When KMoO6Ta [R3m] (gap: G0W0, wavelength: 285, thickness: 500) is calculated with G0W0@r²SCAN, the theoretical G0W0 band gap to which the spectrum is shifted is 2.78 eV and the one-shot GW band gap is 2.78 eV.
In the lab, OZn (P63mc) shows a band gap of 3.37 eV (powder, 10 K, photoluminescence). When B4 OZn (gap: G0W0, wavelength: 589, thickness: 500) is calculated with G0W0@r²SCAN, the theoretical G0W0 band gap to which the spectrum is shifted is 2.88 eV.
We ran G0W0@r²SCAN on hexagonal Al2CaO4 and found that its theoretical G0W0 band gap to which the spectrum is shifted is 7.36 eV and its one-shot GW band gap is 7.36 eV.
When LiBaP [P4/nmm] (gap: G0W0, wavelength: 589, thickness: 100) is calculated with G0W0@r²SCAN, the theoretical G0W0 band gap to which the spectrum is shifted is 0.99 eV.
When BaNaSb [P-62m] is calculated with G0W0@r²SCAN, the theoretical G0W0 band gap to which the spectrum is shifted is 1.70 eV and the one-shot GW band gap is 1.70 eV.
We ran G0W0@r²SCAN on AsAuNa2 [Cmcm] (gap: G0W0, wavelength: 589, thickness: 100) and found that its theoretical G0W0 band gap to which the spectrum is shifted is 1.02 eV.
When Li3LaSb2 [P-3m1] is calculated with G0W0@r²SCAN, the theoretical G0W0 band gap to which the spectrum is shifted is 0.38 eV and the one-shot GW band gap is 0.38 eV.
Experimentally, Ba3Ge2O4Te3 (R3m) has a band gap of 2.08 eV (trigonal). When Ba3Ge2O4Te3 [R3m] is calculated with G0W0@r²SCAN, the theoretical G0W0 band gap to which the spectrum is shifted is 3.11 eV and the one-shot GW band gap is 3.11 eV.